First-principles data

HSE06 run on Ti2AgZnGa2 [P-6m2], at 12 GPa finished: volume per atom = 14.6 Å³ per atom
BLYP run on LaRuIrGa2 [I-4m2] finished: volume per atom = 20.3 Å³ per atom
EAM (force field) run on B2 PdAl [Pm-3m], +1.2% biaxial strain in the (001) plane finished: volume per atom = 15.6 Å³ per atom
PBEsol run on Ce2AuZnSi2 [P-6m2] finished: volume per atom = 20.7 Å³ per atom
PET-OMAD-S (machine-learned potential) run on MgZrIrIn [F-43m] finished: volume per atom = 17.7 Å³ per atom
r²SCAN run on 27R-silicon carbide [R3m], -1.5% uniaxial strain along [1-100] finished: volume per atom = 10.2 Å³ per atom; vs measured: unstrained SiC (27-layer polytype, R3m): volume 10.34 Å³/atom (diffraction)
GAM run on Al4PAs2Sb [P-42m] finished: volume per atom = 24.6 Å³ per atom
PBEsol run on ordered Mg0.5Hg0.5Te [I-42d], at 2 GPa finished: volume per atom = 32.4 Å³ per atom